How well do first-principles methods describe PdF4 (Fdd2)?

Volume: experiment: 12.57 Å³/atom (diffraction) | calculated: DFT-r2SCAN 12.5 Å³/atom; DFT (LDA) 11.37 Å³/atom; optB88-vdW 12.68 Å³/atom; MACE-MPA-0+D3(BJ) (machine-learned potential) 13.48 Å³/atom; r2SCAN+rVV10 12.04 Å³/atom; r2SCAN+D3(BJ)-ATM 12.3 Å³/atom; DFT-PBEsol 12.76 Å³/atom; rev-vdW-DF2 12.46 Å³/atom; r2SCAN+SOC 12.51 Å³/atom